DFT results

[GGA-PBEsol] MoCo3Pt4 (I4/mmm): formation energy = -0.1 eV/atom
[r²SCAN] SrRhNiBiSb (P4/nmm), superlattice period 1 + 1: density = 8.667 g/cm³, mean distance to the nearest neighbour = 2.753 Å, lattice constant a = 4.617 Å, lattice constant c = 10.43 Å, mean distance from Sb to its 4 nearest neighbours = 2.622 Å, mean distance from Bi to its 4 nearest neighbours = 2.693 Å
[PET-OMAD-S (machine-learned potential)] K2AlInSb2 (Cm), superlattice period 1 + 1: elastic Debye temperature = 153.3 K
[r²SCAN] Ba4Cu3Ag3 (P2/m), 1 + 1 superlattice: volume = 31 Å³/atom
[HSE06+BSE] K6OSe2 (P-3m1): binding energy of the lowest direct exciton = 0.694 eV, energy of the lowest bright exciton = 2.079 eV
[GGA-PBEsol] VZnAl2 (I-4m2): volume = 14 Å³/atom
[HSEsol] GaSe, sheet: calculated smallest direct gap = 2.771 eV
[GAM] CuHg2GaSe2S2 (Cm), superlattice period 2 + 2: volume = 26 Å³/atom
[r²SCAN] LaAuO2 (P2/c): volume = 18 Å³/atom
[r²SCAN] Sr2Y2CuAgSeSTe4 (Cm), superlattice period 2 + 2: electron effective mass = 0.49 m_e
[PBEsol+DMFT] Fe3CoPd2 (P2/m): largest lasting moment of a d shell in the paramagnet = 2.546 μB, largest instantaneous moment of a d shell = 2.774 μB
[LDA] Zr2Mn2Co2SnPb (P-4m2), superlattice period 1 + 1 (remark: not the ground state; doubtful: the cells may be in different spin or electronic states, so their differences needn't come from the stated change): magnetic moment = 0.8 μB/atom
[r²SCAN] PbTe (P63/mmc): lattice constant a = 4.544 Å, lattice constant c = 7.930 Å, density = 7.841 g/cm³, mean distance to the nearest neighbour = 3.288 Å, mean distance from Pb to its 6 nearest neighbours = 3.288 Å [experiment: PbTe (NaCl type, Fm-3m): density 8.25 g/cm³ (X-ray density from lattice constant)]
[HSEsol] ordered GeSe0.5Te0.5, freestanding sheet, 2L, twist angle 0°, Se aligned over a subsurface Ge atom (remark: doubtful): work function = 3.4 eV
[GGA-PBEsol] cubic CaSiO3 perovskite (Pm-3m): volume = 9 Å³/atom [experiment: CaSiO3 (P-1): volume 12.18 Å³/atom (diffraction)]
[LDA] delafossite AgAlO2 (R-3m): electron effective mass = 0.49 m_e